First-principles data

Compound; Space group; System; Theory; Remark; Result; measured
Li6Bi7Te14; P-3m1; -; r2SCAN+rVV10; -; formation energy from the elements -0.54 eV atom⁻¹; -
orthorhombic ordered In₀.₂Al₀.₈P(010) surface; Cmc2₁, #36; -; DFT-r2SCAN; -; E_surf 0.86 J m⁻²; -
monoclinic Cu₄Be; P2₁/m, #11; -; DFT-r2SCAN; -; cell volume per atom 10.8 Å3/atom; -
trigonal Ba₈RuTa₁₅O₄₈; P312, #149; -; PBE0; the magnetic order is undecided; total magnetic moment per atom 0.04 μ_B/atom; -
CaSi4O9; C2/m; -; DFT-HSE06; -; calculated direct gap Eg^dir 6.67 eV; -
rhombohedral La₄PdCu₂Si₃HCl; R3m, #160; -; DFT-PBEsol; -; total magnetic moment per atom 0.00 μ_B/atom; -
orthorhombic BaLuHO₂; Imma, #74; -; DFT-r2SCAN; -; total magnetic moment per atom 0.00 μ_B/atom; -
monoclinic CaNi₂In₂; C2/m, #12; -; DFT-r2SCAN; -; total magnetic moment per atom 0.00 μ_B/atom; -
tetragonal VBO₄; I4̄, #82; -; r2SCAN+U+rVV10; -; bulk modulus 22 GPa; -
Ca2Al6O11; C2/m; -; DFT-r2SCAN; -; bulk modulus 178 GPa; -
cubic Sc₃Cu₂ZnN; Fd3̄m, #227; Heᵢ defect; DFT-r2SCAN; -; "He–host binding energy for a single guest atom -1.69 eV; ΔV_rel(He_i) 1.5 Å^3; M_tot(host cell + one He atom) − M_tot(host cell) 0.00 μ_B"; -
SrGeO3; Pm-3m; -; DFT-HSE06; -; calculated energy gap 2.13 eV; band gap = 2.7 eV (cubic perovskite)
FeGa(AsO4)2; P3221; -; r2SCAN+U; -; cell volume per atom 14.2 Å3/atom; -
Zr3N4; Pnma; (100) surface; DFT-r2SCAN; on (100), C next to Zr, H to N and Zr; "r²SCAN barrier height Eb for dissociative chemisorption of gaseous CH₄ 0.79 eV; activation barrier Ea for CH₄(ads) dissociation calculated with the r2SCAN functional 0.99 eV; r2SCAN transition-state energy for CH₄ dissociation 0.79 eV"; -
trigonal BiNi₂TaRe₂O₁₄; P3, #143; -; r2SCAN+U+rVV10; -; bulk modulus 54 GPa; -
tetragonal GeSi₂P₄; I4/m, #87; -; DFT-r2SCAN; -; cell volume per atom 27.9 Å3/atom; -
monoclinic ordered ThGe₀.₁₂₅Si₀.₈₇₅; Cm, #8; -; DFT-r2SCAN; -; bulk modulus 97 GPa; -
orthorhombic UNi₂Zn₃(011) surface; Imm2, #44; -; DFT-r2SCAN; -; E_surf 1.48 J m⁻²; -
tetragonal BaScSbS; P4/nmm, #129; -; r2SCAN+rVV10; -; total magnetic moment per atom 0.00 μ_B/atom; -
monoclinic LiYSnWO₆; P2₁, #4; -; DFT-r2SCAN; -; r2SCAN electronic dielectric constant 5.21; -
Th3AsSe2; Immm; (103) surface; DFT-r2SCAN; -; r2SCAN energy change on adsorption of CO without dissociation -1.73 eV; -
tetragonal Fe₃NiAl₄; P4/mmm, #123; -; DFT-r2SCAN; -; bulk modulus 132 GPa; -
monoclinic LuBi₃O₆; Cm, #8; element: O, temperature: 1200, vacancies: 2; PET-MAD corrected by r2SCAN+U, by classical dynamics; -; "log₁₀ Dtr of O (or upper bound) at 1200 K for a vacancy fraction of 2% on its sublattice (classical MD, DFT-corrected potential) -5.09 cm²/s; base-10 logarithm of the partial ionic conductivity of oxygen at 1200 K with 2% of O sites unoccupied (value or upper bound) 0.35 log₁₀ of S/cm; activation energy for O diffusion with 2% O vacancies from MD with a DFT-corrected potential 0.40 eV"; -
ScTi8O6; P2/c; (201) surface; DFT-r2SCAN; -; electron work function 3.41 eV; -
orthorhombic TiNbFe₂CoSi; Cmc2₁, #36; -; DFT-r2SCAN; -; bulk modulus 182 GPa; -
orthorhombic Cr₂FeC₂; Cmcm, #63; -; DFT-r2SCAN; -; bulk modulus 199 GPa; -
Cs2NaTaTe4; P42/nnm; -; r2SCAN+rVV10; -; "volumetric mass density 4.88 g/cc; ΔE vs. competing phases 64 meV per atom; cohesive energy (E_coh) 3.53 eV atom⁻¹"; -
trigonal Co₃RuPd₂; P3̄m1, #164; -; DFT-r2SCAN; the magnetic order is undecided; "maximum on-site magnetic moment 2.11 μ_B; magnetization 0.00 T; Fermi-level spin polarization magnitude 0.00 %; E(lowest non-FM order) − E(FM) -9 meV per magnetic atom"; -
hexagonal Ti₃Ga₂N₂; P6₃/mmc, #194; -; DFT-r2SCAN; -; "G 98 GPa; modulus of elasticity 244 GPa"; -
hexagonal Y₃Th₂Sn₃(0001) surface; P6₃/mcm, #193; -; DFT-r2SCAN; -; r2SCAN energy change on adsorption of CH₄ without dissociation -0.13 eV; -
hexagonal ZnMoN₂; P6₃/mmc, #194; -; DFT-r2SCAN; -; formation energy from the elements -0.41 eV atom⁻¹; -
orthorhombic Cs₃Rb₂C₆; C222₁, #20; -; r2SCAN+rVV10; -; cell volume per atom 41.5 Å3/atom; -